HSE06@PBE run on Ta2O5 [Cmmm], -1% biaxial strain in the (100) plane finished: theoretical minimum direct band gap = 4.589 eV; vs measured: unstrained Ta2O5 (Amm2): band gap 4.0 eV (powder, diffuse reflectance)
SevenNet-l3i5 (machine-learned potential) run on VNbO4 [Cmmm], +2% biaxial strain in the (010) plane, other dimensions held finished: total energy per atom referenced to zero strain = 16.79 meV/atom, average in-plane stress (σxx + σyy)/2 (tensile > 0) = 10.98 GPa
PET-OMat-S (machine-learned potential) run on sulvanite-type copper tantalum sulfide finished: atomic volume = 21.1 A^3/atom
PBE+D3(BJ) run on NbW3Se8 [Pmm2], -1% uniaxial strain along [100] finished: atomic volume = 20.0 A^3/atom
DFT-PBE run on antiperovskite SnCa₃O, (001) biaxial strain, ε = +1.5% finished: atomic volume = 23.1 A^3/atom; vs measured: unstrained SnCa3O (Pm-3m): volume 22.59 Å³/atom (diffraction)
DFT-PBE run on Al₄CuRu [I422] finished: E_form = -0.31 eV/atom
r²SCAN+D3(BJ) run on GaAuSSe [Cm], (001) biaxial strain, ε = -1% finished: unit-cell parameter a = 10.07 Å, b lattice parameter = 4.299 Å, c = 4.115 Å, mass density = 7.062 g/cm³, mean nearest-neighbour (NN) spacing = 2.372 Å, shortest Ga–X distance (X in the first shell) = 2.313 Å
DFT-PBEsol run on Ge₇C [P3m1], shear strain of +4.5% between the [0001] and [11̄00] directions finished: total energy per atom referenced to zero strain = 5.514 meV/atom, shear stress τ = 1.927 GPa
DFT-PBE run on InScY₂N₄ [R3m], (112̄0) biaxial strain, ε = +1% finished: atomic volume = 13.7 A^3/atom
DFT-PBEsol run on Ni₃Pd₃Co₂Ge₈ [Pm], (100) biaxial strain, ε∥ = +1.6%, ε⊥ = 0 finished: DOS within ~0.4 eV of EF = 0.416 states/eV per atom
PET-MAD-S 1.6 (machine-learned potential) run on ordered In₀.₅Al₀.₅Sb [P3m1], P3m1 chemical order, 33% hetero-pairs finished: atomic volume = 32.1 A^3/atom
DFT-PBEsol run on SnTi₂PbO₆ [P4mm], (110) biaxial strain, ε = -1.5% finished: atomic volume = 12.7 A^3/atom
DFT-PBEsol run on cubic barium stannate finished: E_form = -2.34 eV/atom
MEAM (force field) run on CoFe₄Mn₃ [C2/m] finished: K0 = 171 GPa
DFT-PBE run on K2PtCl6-type potassium hexachlorotitanate finished: mass density = 2.240 g/cm³, mean nearest-neighbour (NN) spacing = 2.622 Å, unit-cell parameter a = 10.02 Å, average nearest-neighbor distance at the 12-coordinate K site = 3.544 Å; vs measured: density 2.4 g/cm³ (298 K), a = 9.78 Å (cubic)
MACE-MPA-0 (machine-learned potential) run on Ni₅CoOsMn [Pmm2] finished: E_form = 0.03 eV/atom
DFT-PBEsol run on LiCuAl2 [Fm-3m], on the lattice of LiPdAl2 finished: theoretical E_gap = 0.00 eV
SevenNet-l3i5 (machine-learned potential) run on marcasite-type RuAs2 [Pnnm] finished: lowest ω_opt(Γ) (< 0 if imaginary) = 84.32 cm^-1
revPBE run on ZrHfPbBaO₆ [Pmmm] finished: theoretical minimum direct band gap = 3.629 eV
DFT-PBEsol run on ordered Ga₀.₅Al₀.₅As [P3m1], (0001) biaxial strain, ε = +3% finished: hole conductivity effective mass (directional harmonic mean) = 0.128 m₀, total energy per atom referenced to zero strain = 19.71 meV/atom, average in-plane stress (σxx + σyy)/2 (tensile > 0) = 4.383 GPa
SevenNet-0 (machine-learned potential) run on manganese(II) chloride [C2/m] (remark: doubtful: it includes the strain energy of another functional's geometry) finished: E_form = -1.18 eV/atom; vs measured: MnCl2 (R-3m): formation enthalpy -482.4 kJ/mol (298 K)
DFT-PBE run on Sr2HfTiO6 [Pmm2] finished: lowest ω_opt(Γ) (< 0 if imaginary) = -171.1 cm^-1, average high-frequency dielectric constant = 4.919
rSCAN run on Ta2WMo2 [Fmmm], +3% biaxial strain in the (001) plane, other dimensions held finished: DOS within ~0.2 eV of EF = 0.595 states/eV per atom, total energy per atom referenced to zero strain = 47.71 meV/atom, average in-plane stress (σxx + σyy)/2 (tensile > 0) = 14.45 GPa
DFT-PBEsol run on PtMnSb [P4̄3m] finished: magnetic moment = 1.30 μB per atom; vs measured: PtMnSb (half-Heusler, MgAgAs-type C1b, F-43m): saturation moment per atom 1.373 μB (single crystal, 2 K, SQUID-VSM magnetometry)
DFT-PBE run on Nb₅TaP₆ [R32], at 3 gigapascals finished: unit-cell parameter a = 5.722 Å, c = 19.99 Å, mass density = 7.306 g/cm³, mean nearest-neighbour (NN) spacing = 2.532 Å, average nearest-neighbor distance at the 6-coordinate P site = 2.532 Å
DFT-PBE run on AgNi [P6̄m2] finished: E_form = 0.28 eV/atom
DFT-r2SCAN run on ZnAl2Se4 [Fd-3m] finished: atomic volume = 21.2 A^3/atom; vs measured: ZnAl2Se4 (I-4): volume 23.58 Å³/atom (diffraction)
DFT-PBEsol run on Ag2InTaO5 [P4mm] (remark: doubtful: it includes the strain energy of another functional's geometry) finished: E_form = -1.30 eV/atom
DFT-PBE run on PbTi₂Ba₃O₉ [Amm2], at 4 gigapascals (remark: doubtful) finished: hole conductivity effective mass (directional harmonic mean) = 1.401 m₀
DFT-r2SCAN run on CsCl-type RuSi [Pm-3m], +1.2% shear strain between [001] and [110] (remark: without LO-TO splitting) finished: top zone-centre optical mode = 248 cm^-1
DFT-PBEsol run on TiWC [P3m1] finished: E_form = -0.52 eV/atom
DFT-PBEsol run on germanium phosphide, freestanding sheet (remark: without LO-TO splitting) finished: top zone-centre optical mode = 369 cm^-1